Computed values

* HfTi4N5 in I4/m, #87: DFT (PBEsol) density of states N(E) averaged over approximately EF ± 0.2 eV 0.433 states/eV per atom
* 4H-Ag: DFT (r2SCAN) atomic volume 17.3 Å³/atom [lab value: volume = 18.04 Å³/atom (diffraction)]
* Ti2SnO6 in C2, #5, +2% biaxial strain in the (001) plane: GW (G0W0@PBE) calculated bandgap energy 5.67 eV
* GdBi in Fm-3m, #225: DFT-LDA calculated bandgap energy 0.00 eV
* Ga2PAs in Pmn21, +1% biaxial strain in the (001) plane: DFT (r2SCAN) length of lattice vector a 3.972 Å, unit-cell parameter b 7.942 Å, lattice parameter c 5.501 Å, mass density 4.695 g/cm³, average nearest-neighbor distance ⟨dNN⟩ 2.389 Å, shortest Ga nearest-neighbour distance 2.370 Å
* Si-II, +1% biaxial strain in the (001) plane: PET-OMAD-S (machine-learned potential) atomic volume 15.2 Å³/atom [lab value: unstrained Si (Fd-3m): volume = 20.02 Å³/atom (298 K, diffraction)]
* GaSb, +3% uniaxial strain along [111], other dimensions held: DFT-LDA calculated bandgap energy 0.00 eV [lab value: unstrained GaSb (zinc blende, F-43m): band gap = 0.73 eV (300 K, direct)]
* GaAlN2 in P3m1, #156, +3% biaxial strain in the (0001) plane, other dimensions held: GW (G0W0@PBEsol) calculated bandgap energy 3.33 eV
* In2B4N3P3 in Cm: PBE+D4 (remark: doubtful: it includes the strain energy of another functional's geometry) formation energy from the elements -0.13 eV/atom
* B1 ZrC, +0.8% biaxial strain in the (110) plane: DFT (PBEsol) density of states N(E) averaged over approximately EF ± 0.2 eV 0.154 states/eV per atom, average Fermi velocity 5.462 10⁵ m/s, strain energy 2.519 meV atom⁻¹, mean biaxial stress (tension positive) 4.019 GPa
* Zn2SnGeO6 in R3, #146, +3% biaxial strain in the (0001) plane: SevenNet-0 (machine-learned potential) strain energy 20.58 meV atom⁻¹, mean biaxial stress (tension positive) 9.847 GPa
* CoFe in Cmmm, #65, -0.5% uniaxial strain along [001]: SCAN net magnetic moment μ 2.32 μ_B/atom [lab value: unstrained CoFe (Pm-3m): saturation moment per atom = 2.4 μB (nearly complete atomic order)]